DFT results

r2SCAN gives hafnium vanadium phosphide (HfV2P) [No. 63] a mean atomic volume of 14.8 Å3/atom. MACE-MPA-0+D3(BJ) (machine-learned potential) gives ZrTeS4 [No. 10] a mean atomic volume of 23.6 Å3/atom. r²SCAN-L predicts that Al5AsSe4 [No. 71] has a mean atomic volume of 19.6 Å3/atom. r²SCAN+rVV10 predicts that the Zr-Mo compound ZrMo4 [No. 87] has a mean atomic volume of 16.5 Å3/atom. PET-MAD-S 1.6 (machine-learned potential) predicts that Cd5SSe4 [I-4m2] has a mean atomic volume of 28.1 Å3/atom. PBEsol gives ScGa3Al2N6 [P2] (remark: doubtful: it relaxed to a cell whose proportions differ from the given one's by over 8%) a mean atomic volume of 11.5 Å3/atom. r²SCAN+rVV10 predicts that the Nb-Ni compound Nb2Ni3 [No. 12] has a mean atomic volume of 13.3 Å3/atom. HISS predicts that Y4CoIrPd [P2/m] has a mean atomic volume of 22.2 Å3/atom. r2SCAN gives Ni5S5O3 [Cm] a mean atomic volume of 13.2 Å3/atom. r²SCAN+SOC gives TiTa2Mo [Immm] a mean atomic volume of 17.1 Å3/atom. r2SCAN gives lead gallium oxide (PbGa2O4) [No. 227] a mean atomic volume of 12.8 Å3/atom. When PbGa2O4 (P1) is measured, the volume is 15.07 Å³/atom (diffraction). PBEsol predicts that AgGaTe2 [I-42d] has a mean atomic volume of 29.8 Å3/atom. In the lab, it shows a volume of 29.51 Å³/atom (diffraction). PBEsol predicts that the Rh-Pt compound RhPt [No. 129] has a mean atomic volume of 14.3 Å3/atom. PBEsol gives lanthanum scandium oxide (LaScO3) [No. 187] a mean atomic volume of 18.3 Å3/atom. Experimentally, LaScO3 (Pnma) has a volume of 13.31 Å³/atom (diffraction). SevenNet-l3i5 (machine-learned potential) gives Y2RuCo [Fm-3m] a mean atomic volume of 19.5 Å3/atom. rigid-ion Morse (force field) gives Zn4SiGe3O12 [No. 8] a mean atomic volume of 13.4 Å3/atom.